First-principles data

With WC, we obtain for ScPbIO6 in P312 a calculated band gap Eg of 1.96 eV. Calculations on C2Sb2O6S2 in C2/c (at 6 GPa) with optB88-vdW yield a calculated smallest direct gap of 1.299 eV. Calculations on ordered Ta8Al0.5Ga0.5 in C2/m (at 2.5 GPa) with r²SCAN yield a volume per atom of 17.6 Å^3/atom. With GGA-PBEsol, we obtain for Ga4AlP5 in I-4m2 (at 4.5 GPa) a photon energy at which the absorption coefficient reaches 10 μm⁻¹ of 2.906 eV, a reflectivity R(λ = 589 nm) of 32.50 %, an index of refraction at 589 nm of 3.652, an extinction coefficient κ (λ = 589 nm) of 0.024 and an extinction coefficient κ (λ = 193 nm) of 2.970. Calculations on CsMnFeO6 in P-31c with PET-OMat-S (machine-learned potential) (remark: not the ground state) yield a B0 of 41 GPa. In experiments on HgS (P3221), the band gap is 2.0 eV. With rev-vdW-DF2, we obtain for cinnabar (HgS) (remark: doubtful: two programs disagree under rev-vdW-DF2) a calculated band gap Eg of 1.31 eV. Calculations on PtSe2O6F2 in P-3 with LDA (VWN) yield an electronic DOS in a window of about ±0.4 eV centered on the Fermi energy of 0.397 states/eV per atom. With r²SCAN, we obtain for Fe4CoSe8 in C2/m an electronic DOS in a window of about ±0.4 eV centered on the Fermi energy of 0.571 states/eV per atom, a degree of spin polarisation around EF of -5.37 % and a largest atomic spin magnetic moment of 2.962 μ_B. With HSE06+BSE, we obtain for NaCuSe in Cmme (+1% biaxial strain in the (001) plane) a median energy of optical excitations of 4.534 eV. Calculations on TiSiO4 in Cmmm with GW (G0W0@PBEsol) yield a calculated band gap Eg of 2.94 eV. Calculations on HgSiSe in P3m1 with LDA yield a lowest Γ-point phonon frequency excluding acoustic modes (imaginary reported as negative) of 92.48 cm-1. With WC, we obtain for Ti2GeAs3 in P-4m2 (on the lattice of Hf2GeAs3) an electronic DOS in a window of about ±0.2 eV centered on the Fermi energy of 0.452 states/eV per atom. With SOGGA, we obtain for Sr4In2P in I4_1/amd (remark: doubtful: it includes the strain energy of another functional's geometry) a heat of formation of -0.46 eV atom⁻¹. Calculations on Ge5Si3C6 in Cm (+2% biaxial strain in the (001) plane) with SCAN+rVV10 yield an electronic DOS in a window of about ±0.4 eV centered on the Fermi energy of 0.069 states/eV per atom. With PET-OMAD-S (machine-learned potential), we obtain for Si5Se5S in Cm an arithmetic mean of the Voigt and Reuss shear moduli of 29.63 GPa, an aggregate Young's modulus Y (VRH) of 74.21 GPa, a VRH Poisson's ratio of 0.252, a longitudinal wave speed cL in a polycrystal of 4.519 km/s, a polycrystalline shear wave velocity of 2.601 km/s and a θD^el of 319.2 K. With PBEsol+DMFT, we obtain for Ti3Ag3Ir2 in R-3m a calculated band gap Eg of 0.00 eV.